First-principles data

BEEF-vdW predicts that Li4Sr4As3P in Pm has an average volume per atom of 23.2 Å³/atom.
r²SCAN gives SiO2 (silicon dioxide) in Ia-3d ((111) in-plane biaxial strain of +1.5%) an average volume per atom of 17.4 Å³/atom. As measured, unstrained SiO2 (P3221) has a volume of 12.54 Å³/atom (diffraction).
HSE12s gives Cs2ScI5 (cesium scandium iodide) in P4/mmm an average volume per atom of 51.4 Å³/atom.
PET-OMat-S (machine-learned potential) gives InGa2AlAs4 (indium gallium aluminum arsenide) in Pm (-1.5% uniaxial deformation along [100]) an average volume per atom of 25.0 Å³/atom.
PET-OMat-S (machine-learned potential) gives intermetallic NiPt5Cu4 in P4/mmm an average volume per atom of 13.7 Å³/atom.
PBEsol gives K2O (potassium monoxide) in P42/mnm an average volume per atom of 25.4 Å³/atom. As measured, K2O (Fm-3m) has a volume of 22.22 Å³/atom (diffraction).
optB88-vdW gives VMo2PtTe8 in P2/m an average volume per atom of 27.4 Å³/atom.
PET-MAD-S 1.6 (machine-learned potential) predicts that RaPdCl6 (radium palladium chloride) in R-3m has an average volume per atom of 27.1 Å³/atom.
EAM (force field) gives intermetallic Ti2TaMoCo12 in Fmm2 (external pressure of 2.5 GPa) an average volume per atom of 12.2 Å³/atom.
PBEsol gives intermetallic Hf3TiFe8 in R3m (remark: doubtful) an average volume per atom of 13.3 Å³/atom.
r²SCAN predicts that TiNb3P4 (titanium niobium phosphide) in Pmm2 has an average volume per atom of 15.3 Å³/atom.
PBEsol predicts that AlGa3O6 (aluminum gallium oxide) in R3 has an average volume per atom of 9.4 Å³/atom.